Simulation summary

BEEF-vdW gives Hf4InSnN2 [P-6m2] a ΔEf of -0.96 eV/atom. r²SCAN gives Mg2CuInSe4 [I-42m] a CBM effective mass of 0.15 m0. GGA-PBEsol gives Sr3Ti2HfO9 [P-3m1] an elastic stiffness constant C33 of 300.8 GPa, an elastic stiffness constant C44 of 118.1 GPa, a Poisson's ratio (Voigt–Reuss–Hill average) of 0.248, a polycrystalline P-wave velocity of 7.294 km/s, a polycrystalline transverse sound velocity of 4.221 km/s and a Debye temperature from elastic constants of 602.0 K. r²SCAN gives NbAu₂ [No. 139] a minimum optical phonon frequency ω_min at the Γ point (imaginary modes negative) of 128.4 1/cm. LDA predicts that V₃Sn [No. 123] has a volume per atom of 14.4 Å3/atom. In the lab, V3Sn (Pm-3n) shows a volume of 15.23 Å³/atom (diffraction). rVV10 gives WTiSe₃Te [No. 156] (-1.5% biaxial strain in the (0001) plane) a volume per atom of 22.7 Å3/atom. r²SCAN gives In4AlAs2P3 [Imm2] a calculated direct gap Eg,dir of 0.973 eV. GGA-PBEsol gives Mg2ZrS4 [C2/m] a polycrystalline transverse sound velocity of 2.288 km/s and a Debye temperature from elastic constants of 271.7 K.